DFT results

* ordered GeTe0.5Se0.5 (#160): PBE0 computed band gap 1.05 eV
* Al2V (#191): DFT-PBE (remark: without LO-TO splitting) top optical phonon 397 cm-1
* scandium tantalate (#4): DFT-PBEsol bulk modulus 203 GPa
* GaAl2AsSb2 (P3m1), -0.75% biaxial strain in the (0001) plane: DFT (LDA) lowest optical phonon at the zone centre (negative if imaginary) 45.39 cm⁻¹
* BC2N (P2221): DFT-PBEsol computed band gap 1.99 eV; vs experimental value: BC2N (phase not stated): band gap 2.0 eV
* GeSb2Se2Te2, two-dimensional crystal: DFT (LDA) (remark: doubtful) ionization energy 5.82 eV
* Ir3Pd2RuSi3 (#38): PET-OMat-S (machine-learned potential) volume 14.4 Å³/atom
* AlBN6Sc4 (#156): PET-OMat-S (machine-learned potential) (remark: without LO-TO splitting) top optical phonon 1181 cm-1
* Al5Eu5Sn (#187): PBE+U energy of formation -0.39 eV/atom
* ordered Rb0.4K0.6Cl (#12): DFT-PBEsol volume 27.3 Å³/atom
* AlAsGa5P5 (#8): DFT-PBE computed smallest direct gap 0.991 eV
* Co4NiSi10 (#12): RPBE (remark: doubtful: it includes the strain energy of another functional's geometry) energy of formation -0.42 eV/atom
* CuNi (#59): DFT-PBEsol longest distance from Ni to its first shell of neighbours 2.524 Å
* β-tungsten monoboride, at a pressure of 10 GPa: DFT-PBE density of states within about 0.2 eV of the Fermi level 0.387 states/eV per atom, mean Fermi velocity 6.876 10⁵ m/s
* Sr2CaTi3O9 (P4/mmm), at 4.5 GPa: DFT (LDA) (remark: doubtful) hole mass (harmonic mean over directions) 1.103 m_e
* Nb4Co2B (Fd-3m): DFT-PBE energy of formation -0.18 eV/atom
* AgTaO3 (Cmcm): DFT-PBEsol volume 16.9 Å³/atom; vs experimental value: AgTaO3 (R3c): volume 12.10 Å³/atom (diffraction)
* ordered In0.75Ga0.125Al0.125N (#6), at a pressure of 12 GPa: DFT-PBE longest distance from Ga to its first shell of neighbours 2.070 Å, change in volume -7.399 %
* CoO6TiY2 (#225), at the lattice parameters of La2CoTiO6: DFT-PBEsol net moment 0.09 μB/atom
* BiKLi6O6 (#166), uniaxial [1-100] strain of +1.5%: PET-OMAD-S+D3(BJ) (machine-learned potential) energy relative to the unstrained cell 0.718 meV/atom, uniaxial stress, positive in tension 1.574 GPa
* CoNiPtRu (#47), at the lattice parameters of FeCoPtNi: rev-vdW-DF2 net moment 0.45 μB/atom
* rock-salt vanadium nitride (#225): LAK density of states within about 0.2 eV of the Fermi level 0.839 states/eV per atom, mean Fermi velocity 4.204 10⁵ m/s
* 3R-silver nickelate: WC density of states within about 0.2 eV of the Fermi level 0.548 states/eV per atom, mean Fermi velocity 2.372 10⁵ m/s, spin polarisation near the Fermi level 67.35 %, largest spin moment on one atom 0.668 μB; vs experimental value: AgNiO2 (2H delafossite, charge-ordered tripled cell, P6322): ordered moment 1.552 μB (for Ni, 4 K, neutron powder diffraction)
* Al2O6SrTi (#44): HSEsol computed smallest direct gap 3.664 eV